First-principles data

## fcc titanium
EAM (force field) results
volume: 18 Å³ per atom
expt.: Ti (P63/mmc): volume = 17.64 Å³/atom (diffraction)

## KInHf2O6 (P4/mmm), at 2.5 GPa
PBEsol results
volume: 13 Å³ per atom